How well do first-principles methods describe KAgP2O6 (P21/c)?

Volume: calculated: HSE06 15.39 Å³/atom; r²SCAN 14.77 Å³/atom | lab: 14.85 Å³/atom (diffraction)